cubic perovskite SrNbO3 in Pm-3m, -1.5% biaxial strain in the (001) plane
functional: DFT (PBE)
N(E) within ~0.2 eV of EF: 0.242 states/eV per atom
energy relative to the unstrained structure: 7.030 meV atom⁻¹
mean in-plane stress σ∥ (positive = tensile): -5.837 GPa

AgAlGe in F-43m
functional: DFT-LDA
remark: without LO-TO splitting
maximum zone-center phonon frequency (no LO-TO splitting): 230 cm^-1

spinel ZnCr2Se4, uniaxial [111] strain of -1.6%
functional: SevenNet-0 (machine-learned potential)
V/N: 21.2 Å³ per atom

CoZn2O3 in Cm
functional: DFT (PBE)
calculated VBM–CBM gap: 0.00 eV

Zn4C3 in R-3m
functional: DFT (PBE)
E_form: 1.14 eV/atom

rhombohedral LaCoO3
functional: r2SCAN meta-GGA
remark: doubtful
V/N: 11.4 Å³ per atom
experiment: LaCoO3 (Pm-3m): volume = 11.15 Å³/atom (diffraction)

beta-Pb3P2O8 in R-3m, +1% biaxial strain in the (11-20) plane
functional: rev-vdW-DF2
unit cell dimension a: 5.519 Å
unit-cell edge length c: 20.46 Å
crystal density: 7.571 g/cm³
avg. NN distance rNN: 1.764 Å
minimum first-shell distance around Pb: 2.383 Å
longest Pb–X distance (X = first-shell neighbor): 2.614 Å
experiment: unstrained Pb3P2O8 (low-temperature monoclinic, C2/c): density = 7.38 g/cm³ (single crystal, directly measured density)

MgLaScO4 in I4mm
functional: HSE06 hybrid DFT
calculated VBM–CBM gap: 4.20 eV